Computed values

1. Rb3Ac(BO3)2 (P-3m1): r2SCAN meta-GGA (remark: has imaginary modes; without LO-TO splitting) highest phonon wavenumber at q = 0 (without LO–TO splitting) 1194 cm⁻¹
2. Ru2SbAs3 (Pm): r2SCAN meta-GGA (remark: without LO-TO splitting) highest phonon wavenumber at q = 0 (without LO–TO splitting) 297 cm⁻¹
3. CoZr6Cl15 (Im-3m): r2SCAN meta-GGA (remark: without LO-TO splitting) highest phonon wavenumber at q = 0 (without LO–TO splitting) 322 cm⁻¹
4. bismuth magnesium scandium oxide (BiMg2ScO6) (R3): r2SCAN meta-GGA (remark: without LO-TO splitting) highest phonon wavenumber at q = 0 (without LO–TO splitting) 645 cm⁻¹
5. strontium borohydride (Pbcn): r2SCAN meta-GGA (remark: without LO-TO splitting) highest phonon wavenumber at q = 0 (without LO–TO splitting) 2456 cm⁻¹
6. manganese iron fluoride (MnFe2F8) (I-42m): r²SCAN+U (remark: without LO-TO splitting) highest phonon wavenumber at q = 0 (without LO–TO splitting) 569 cm⁻¹
7. hexagonal yttrium oxysulphide: r2SCAN meta-GGA (remark: without LO-TO splitting) highest phonon wavenumber at q = 0 (without LO–TO splitting) 470 cm⁻¹
8. ZnInAlTeSe3 (P1): r²SCAN+rVV10 (remark: without LO-TO splitting) highest phonon wavenumber at q = 0 (without LO–TO splitting) 357 cm⁻¹
9. Ag2SiSe3 (P21/c): r2SCAN meta-GGA (remark: without LO-TO splitting) highest phonon wavenumber at q = 0 (without LO–TO splitting) 461 cm⁻¹
10. Rb2CO3 (P21/c): r2SCAN meta-GGA (remark: without LO-TO splitting) highest phonon wavenumber at q = 0 (without LO–TO splitting) 1465 cm⁻¹
11. K3IO5 (P4/nmm): r2SCAN meta-GGA (remark: has imaginary modes; without LO-TO splitting) highest phonon wavenumber at q = 0 (without LO–TO splitting) 816 cm⁻¹
12. chromium sesquisulfide (P21/m): r2SCAN meta-GGA (remark: without LO-TO splitting) highest phonon wavenumber at q = 0 (without LO–TO splitting) 383 cm⁻¹ [expt.: Cr2S3 (R-3): highest zone-centre phonon = 363.5 cm⁻¹ (powder, Raman)]